Computed values

| Formula | Symmetry | Method | Result | lab value |
|---|---|---|---|---|
| rhombohedral perovskite LaCuO3 | - | r²SCAN+U | average volume per atom 11.5 A^3/atom | volume 11.54 Å³/atom (diffraction) |
| CsBC7 | P6_3/mmc | DFT (PBEsol) | net spin moment 0.00 Bohr magnetons per atom | - |